[MACE-MPA-0 (machine-learned potential)] Nb-Ta-Re compound Nb2TaRe (space group P2/m, #10) (remark: without LO-TO splitting): ω_max(Γ) = 248 1/cm
[EAM (force field)] Pd-Fe compound PdFe (space group R-3m, #166) (remark: without LO-TO splitting): ω_max(Γ) = 245 1/cm
[PBE+D3(BJ)] ordered GaTe0.5Se0.5 (space group P63mc, #186), +1.5% biaxial strain in the (0001) plane (remark: without LO-TO splitting): ω_max(Γ) = 282 1/cm
[MACE-MPA-0 (machine-learned potential)] potassium cobalt selenide (KCoSe2) (space group C2/c, #15) (remark: not the ground state; without LO-TO splitting): ω_max(Γ) = 236 1/cm
[PBE] zinc titanium tin oxide (Zn2TiSnO6) (space group C2/m, #12) (remark: without LO-TO splitting): ω_max(Γ) = 716 1/cm
[PBEsol] fluorite-type LuH2 (space group Fm-3m), -0.75% biaxial strain in the (110) plane (remark: without LO-TO splitting): ω_max(Γ) = 1217 1/cm [experiment: unstrained LuH2 (Fm-3m): highest zone-centre phonon = 1200 cm⁻¹ (powder, Raman spectroscopy)]
[PBEsol] sodium indium sulfide (NaInS2) (space group R-3m, #166), +1% biaxial strain in the (0001) plane (remark: without LO-TO splitting): ω_max(Γ) = 278 1/cm [experiment: NaInS2 (rhombohedral layered, R-3m): highest zone-centre phonon = 293 cm⁻¹ (film, 300 K, Raman)]
[PET-OMAD-S (machine-learned potential)] nickel antimonide (Ni3Sb) (space group P63/mmc, #194), +1.5% biaxial strain in the (0001) plane (remark: without LO-TO splitting): ω_max(Γ) = 270 1/cm
[PET-MAD-S 1.6 (machine-learned potential)] Zr-Cu-Pb compound ZrCuPb2 (space group P4/nmm, #129) (remark: without LO-TO splitting): ω_max(Γ) = 159 1/cm
[PBE] Ba-Li compound BaLi2 (space group P6/mmm, #191) (remark: without LO-TO splitting): ω_max(Γ) = 281 1/cm
[MACE-MPA-0 (machine-learned potential)] ordered Ba0.5Ca0.5RuO3 (space group I-42m, #121) (remark: without LO-TO splitting): ω_max(Γ) = 582 1/cm
[LDA] silicon-III (remark: without LO-TO splitting): ω_max(Γ) = 461 1/cm [experiment: Si (diamond, Fd-3m): highest zone-centre phonon = 520.2 cm⁻¹ (single crystal, 298 K, Raman scattering)]